Computed values

With r²SCAN, we obtain for BeNb2N4 (No. 82) an average volume per atom of 13.0 A^3/atom. Calculations on Rb3Mo2Br9 (R3m) with r2SCAN+rVV10 yield an average volume per atom of 30.9 A^3/atom. In experiments on Rb3Mo2Br9 (P63/mmc), the volume is 31.38 Å³/atom (diffraction).